Computed values

| crystal | symmetry | system | method | result | observed |
|---|---|---|---|---|---|
| Ba$_2$HfSe$_4$ | P2$_1$/m | Na at the Ba position (site 2 of 2), dopant: Na, 6.25% | r2SCAN | lattice constant a 7.488 Å; lattice constant b 7.241 Å; lattice constant c 9.173 Å; mean distance from the doped site to its 6 nearest neighbours 3.340 Å; change in volume per atom -0.536 % | - |
| Fr2VBr6 | Fm-3m | - | r2SCAN | lattice constant a 10.89 Å | - |
| Cu6MoO8 | Pm-3 | P substituting for O, 1 in 16 | r2SCAN | lattice constant a 5.491 Å; mean distance from the doped site to its 4 nearest neighbours 2.365 Å; change in volume per atom 3.090 % | - |
| Sr$_2$AgCu$_3$As$_4$ | C222 | Li at the Cu position (4-fold site), 1/9 substitution | r2SCAN | lattice constant a 6.145 Å; lattice constant b 6.175 Å; lattice constant c 10.33 Å; mean distance from the doped site to its 4 nearest neighbours 2.709 Å; change in volume per atom 0.678 % | - |
| Ge$_{13}$Si | R3 | Al at the Ge position (site 5 of 5), 1/52 substitution | r2SCAN | lattice constant a 10.59 Å; lattice constant c 9.800 Å; mean distance from the doped site to its 4 nearest neighbours 2.452 Å; change in volume per atom 0.206 % | - |
| Sc$_2$Pd$_8$Te | P4/mmm | P at the Te position, 1/4 substitution | r2SCAN | lattice constant a 4.031 Å; lattice constant c 11.11 Å; mean distance from the doped site to its 8 nearest neighbours 2.490 Å; change in volume per atom -1.832 % | - |
| SnGeTe$_2$ | Fdd2 | - | r2SCAN | lattice constant a 8.663 Å; lattice constant b 12.38 Å; lattice constant c 9.158 Å | - |
| wurtzite silver iodide | - | - | PBEsol | lattice constant a 4.558 Å; lattice constant c 7.449 Å; density 5.818 g/cm³; mean distance to the nearest neighbour 2.791 Å; mean distance from Ag to its 4 nearest neighbours 2.792 Å | a = 4.58, c = 7.49 Å (wurtzite, 93 K), density 5.68 g/cm³ (iodyrite) |
| Ti$_9$VSi$_6$ | P312 | - | r2SCAN | lattice constant a 7.413 Å; lattice constant c 5.060 Å | - |
| L12 Pd3Sn | Pm-3m | As substituting for Sn, 1 in 8 | r2SCAN | lattice constant a 3.993 Å; mean distance from the doped site to its 12 nearest neighbours 2.804 Å; change in volume per atom -0.679 % | - |
| Hf$_4$S$_4$SeTe$_3$ | P3m1 | O at the S position (site 2 of 4), 1/12 substitution | r²SCAN+D3(BJ) | lattice constant a 3.727 Å; lattice constant c 25.24 Å; mean distance from the doped site to its 3 nearest neighbours 2.125 Å; change in volume per atom -1.241 % | - |
| orthorhombic KCNS | - | - | PBEsol | lattice constant a 6.661 Å; lattice constant b 6.570 Å; lattice constant c 7.495 Å; density 1.968 g/cm³; mean distance to the nearest neighbour 1.734 Å; shortest distance between two atoms 1.193 Å | a = 6.66, b = 6.635, c = 7.58 Å (diffraction, on the paper's own axes), density 1.886 g/cm³ (orthorhombic, 287 K) |
| scandium bromide (ScBr$_3$) | - | two-dimensional crystal | HSE06 | lattice constant a 6.778 Å; height between the outermost atoms 3.053 Å | - |
| In$_5$GaSe$_3$S$_3$ | P3m1 | Te at the Se position (site 3 of 3), dopant: Te, 8.33% | HSE06+D3 | lattice constant a 3.914 Å; lattice constant c 25.26 Å; mean distance from the doped site to its 3 nearest neighbours 2.773 Å; change in volume per atom 1.040 % | - |
| zinc-blende InP | F-43m | Sr substituting for In, 1 in 16 | r2SCAN | lattice constant a 5.958 Å; mean distance from the doped site to its 4 nearest neighbours 2.873 Å; change in volume per atom 2.624 % | - |
| Sc3ZrSn2N2 | P3m1 | Nb substituting for Zr, 1 in 4 | r2SCAN | lattice constant a 3.275 Å; lattice constant c 14.50 Å; mean distance from the doped site to its 3 nearest neighbours 2.293 Å; change in volume per atom -1.005 % | - |